DFT results

## Mn2Fe3 (space group Fmmm), -1.2% biaxial strain in the (001) plane
DFT-PBEsol results
net magnetization: 1.52 μB per atom

## BaCaHf2O6 (space group #107)
DFT (r2SCAN) results
remark: doubtful
direction-averaged hole mass m_h (harmonic mean): 1.497 m₀

## SnGeSi4 (space group #8)
MACE-MPA-0 (machine-learned potential) results
G_H: 27.59 GPa
Hill Young's modulus E_H: 71.62 GPa
ν_VRH: 0.298
hardness (Vickers, empirical estimate): 4.167 GPa
longitudinal sound speed in the polycrystalline material: 5.310 km s⁻¹
aggregate shear-wave velocity V_S: 2.850 km s⁻¹

## FeIr (space group R-3m), -1.5% biaxial strain in the (0001) plane
DFT-PBEsol results
a: 2.611 angstrom
unit-cell edge length c: 12.71 angstrom
theoretical density: 16.47 g/cm^3
avg. NN distance r_NN: 2.600 angstrom
minimum first-shell distance around Fe: 2.600 angstrom
maximum first-shell bond length around iron: 2.611 angstrom

## HfTi3O8 (space group #21), +2.4% [010] uniaxial strain, lateral dimensions fixed
DFT-PBE results
calculated band-gap energy: 2.38 eV

## TaNb5As2P4 (space group #44), +0.5% uniaxial deformation along [001]
SCAN results
DOS near E_F (about ±0.4 eV): 0.231 states/eV per atom

## Nb2SnO6 (space group P-3m1), at 6 GPa
DFT (r2SCAN) results
cell volume per atom: 11.0 Å³/atom
observed: Nb2SnO6 (C2/c) at ambient pressure: volume = 12.87 Å³/atom (diffraction)

## W2NbSi6 (space group #12)
DFT-PBEsol results
E_form: -0.44 eV per atom